DFT results

crystal  symmetry  system  theory  calculated minimum direct energy gap [eV]  observed
ZnCdSSe  #156  biaxially strained by +0.5% in the (0001) plane  DFT (LDA)  1.112  Cd0.5Zn0.5S0.5Se0.5 (wurtzite, P63mc): band gap = 2.45 eV (film, 300 K, optical transmission)
CuLaS₂  #14  at 8 gigapascals  DFT-r2SCAN  1.409  -
chalcopyrite copper thiogallate  #122  -  DFT (LDA)  0.569  band gap = 2.38 eV (chalcopyrite, 298 K)
bismuth(III) chloride  #221  biaxially strained by -2% in the (001) plane  PBE+D3  0.823  -
TaInC₂  #186  lattice parameters set to InVC₂ values  DFT-HSE06  1.840  -
ordered Ge₁.₅Si₁.₅N₄  #44  biaxially strained by -1.5% in the (001) plane  DFT-PBE  2.255  -
In2SeS  -  sheet  PBE0@PBE  3.186  -
γ-Si3N4  Fd-3m  -  PBE0  5.530  band gap = 4.8 eV (cubic spinel, powder, soft X-ray absorption and emission spectroscopy)
hexagonal trisodium antimonide  -  biaxially strained by +2.4% in the (112̄0) plane  GW (G0W0@PBEsol)  0.749  unstrained Na3Sb (α, P63/mmc): band gap = 1.1 eV
ordered Ga₀.₅Al₀.₅As  #156  -  DFT-PBEsol  0.696  -
ordered AlAs₀.₂₅P₀.₇₅  #215  biaxially strained by +1.5% in the (111) plane  GW (G0W0@PBE)  1.819  -
InGaO3  P63/mmc  -  r2SCAN+rVV10  2.054  InGaO3 (β-Ga2O3 type, C2/m): band gap = 3.3 eV (approximate)